CoNi5O8 (F-43m)
functional: PBE+U
net magnetization: 0.07 μB/atom

HfNbTi2O8 (Cmmm)
functional: HSE03
net magnetization: 0.08 μB/atom

BaTi2Cr2O9 (Pmmn)
functional: PBE+U
net magnetization: 0.29 μB/atom

orthorhombic VTiO₄ (Pmc2₁)
functional: HSE06
net magnetization: 0.17 μB/atom

NaMnRuO4 (P4322)
functional: PBE+U
net magnetization: 0.29 μB/atom

hexagonal NbVSe₄ (P6̄m2), (0001) plane strained biaxially by -1.6%
functional: LDA
net magnetization: 0.12 μB/atom

tetragonal RhSr₂O₄ (I4/mmm)
functional: PBE
net magnetization: 0.14 μB/atom

cubic Fe₃S₄ (Fd3̄m)
functional: PBEsol
net magnetization: 0.27 μB/atom

Mn3Ru3AsP2 (P-6)
functional: PBEsol
net magnetization: 1.26 μB/atom

tetragonal Pt₆FeMn (P4/mmm), (100) plane strained biaxially by +1.6%
functional: PBE
net magnetization: 1.11 μB/atom

ScFe6Sn6 (P6/mmm)
functional: PBE
net magnetization: 0.00 μB/atom

CeSb (Fm-3m)
functional: LDA
net magnetization: 0.51 μB/atom
measured: saturation moment per atom 1 μB (field-aligned paramagnetic phase above the 1/3 plateau, single crystal, SQUID magnetometry)

orthorhombic Ru₂SrBaO₆ (Amm2), (100) plane strained biaxially by +1.5%
functional: PBE
net magnetization: 0.14 μB/atom

orthorhombic CrRbCs₂F₇ (Cmmm)
functional: PBE+U
net magnetization: 0.18 μB/atom

orthorhombic CrLaO₃ (Pnma), fixed YCrO₃ cell
functional: r2SCAN
net magnetization: 0.60 μB/atom

tetragonal NiCo₂Ti (P4/mmm), (100) plane strained biaxially by -1.6%
functional: PBEsol
net magnetization: 0.40 μB/atom

rhombohedral MnCdSeTe (R3m), antiferromagnetic order between adjacent (101̄1) planes
functional: PBE
net magnetization: 0.00 μB/atom

trigonal CrAgBaF₆ (P3̄1c)
functional: PBE+U
net magnetization: 0.33 μB/atom

ScNiBi (F-43m), on the lattice of YNiBi
functional: PBE
net magnetization: 0.00 μB/atom

WCrTe4 (P-6m2)
functional: rev-vdW-DF2
net magnetization: 0.33 μB/atom

hexagonal TlInCo₄ (P6̄m2), external pressure of 6 GPa
functional: LDA
net magnetization: 0.59 μB/atom

cubic Al₂PtTi (Fm3̄m), -1% strain applied along the [110] axis
functional: PBE
net magnetization: 0.53 μB/atom

Hg2Mn4Se5Te (P3m1)
functional: PBEsol
net magnetization: 1.66 μB/atom

B1 MnO
functional: PBE
remark: not the ground state
net magnetization: 2.45 μB/atom